Simulation summary

- monoclinic SnPt4S10 in C2/m, at 4.5 gigapascals: rev-vdW-DF2 theoretical E_gap 0.0 eV
- Hf2Zr2S5Se3 in Pm, +1.5% shear strain between [100] and [010]: HSE06+D3(BJ) theoretical E_gap 1.2 eV
- SrLa2Al2Ge4 in P1, P1 order: PBEsol theoretical E_gap 0.0 eV
- monoclinic Sn4Ge2Se3Te3 in P2/m, at 4 gigapascals: r²SCAN theoretical E_gap 0.0 eV
- CsRbLi2GeO4 in P-1, on the lattice of CsRbLi2SiO4: TASK theoretical E_gap 6.3 eV
- ZrW2SeS5 in Cm, on the lattice of ZrHf2SeS5: HSE12 theoretical E_gap 0.0 eV
- rhombohedral MnCu2TeO6 in R3: MS-PBEl theoretical E_gap 0.0 eV
- orthorhombic ordered Cd0.5Zn0.5Te in Fdd2: DD-RSH-CAM theoretical E_gap 1.9 eV
- triclinic Fe3AlInSi3 in P-1: evGW0@r²SCAN theoretical E_gap 0.8 eV
- triclinic C12H10Cl2ZnN2O4 in P-1, keeping the C12H10Cl2HgN2O4 lattice: HSE06+D3(BJ) theoretical E_gap 3.9 eV
- RbFeO6I in P312, at 5 GPa: revPBE0 theoretical E_gap 4.0 eV
- hexagonal Ti4SnSiC2 in P-6m2, +1% strain along [11-20], no Poisson relaxation: r²SCAN theoretical E_gap 0.0 eV
- CaPt4In2Sn in R-3m: r²SCAN (remark: doubtful: it relaxed to a cell whose proportions differ from the given one's by over 8%) theoretical E_gap 0.0 eV
- orthorhombic BaCaCdSb2 in Cmc21: PBEsol+D3 theoretical E_gap 0.3 eV
- tetragonal MoNi5Al4 in P4/mmm, +0.5% (001) biaxial strain: PBEsol theoretical E_gap 0.0 eV
- rhombohedral InGa4N2As3 in R3m, ε_[11-20] = +2.4%, uniaxial: N12 theoretical E_gap 0.0 eV
- Mg2Cd3S3Se2 in Imm2: HSE06 theoretical E_gap 2.4 eV
- monoclinic CuInSeS in Cc, P1 chemical order, 67% hetero-pairs: HISS theoretical E_gap 1.5 eV [observed: CuInSeS (alloy, I-42d): band gap 1.2 eV]
- ZrCrAs in Pnma: HSE06 theoretical E_gap 0.0 eV
- orthorhombic Fe2CoPt3 in Cmmm, at 20 gigapascals: r²SCAN theoretical E_gap 0.0 eV
- monoclinic Cs2BiSbO4 in C2: RS-DDH theoretical E_gap 4.2 eV
- hexagonal ZrCo6P4 in P-6m2, -1.2% (10-10) biaxial strain: PBEsol+DMFT theoretical E_gap 0.0 eV
- trigonal In2Ga3Al3As8 in P3m1, -2.4% (10-10) biaxial strain: PBEsol theoretical E_gap 0.2 eV
- orthorhombic CdZrO3 in Pnma, at 20 gigapascals: HSE06 theoretical E_gap 4.7 eV
- tetragonal Zr2MnCd in P4/mmm, at 7.5 gigapascals: PBEsol+SOC theoretical E_gap 0.0 eV
- hexagonal Sr2PdLiAs2 in P-6m2: HSE06 theoretical E_gap 0.0 eV
- tetragonal InPd6Te in P4/mmm: MVS theoretical E_gap 0.0 eV
- orthorhombic Ti2Pd2GaSb in Ama2, at 2.5 gigapascals: PBEsol theoretical E_gap 0.6 eV
- ScSb3S3Te3 in Pm: r²SCAN+D3(BJ) theoretical E_gap 0.5 eV
- tetragonal CdRhSi2 in P4/nmm, keeping the ZnRhSi2 lattice: HSE06 theoretical E_gap 0.0 eV
- monoclinic Pd5Sn in C2/m: WC theoretical E_gap 0.0 eV
- monoclinic BaCaGeS4 in P21/m: N12-SX theoretical E_gap 3.6 eV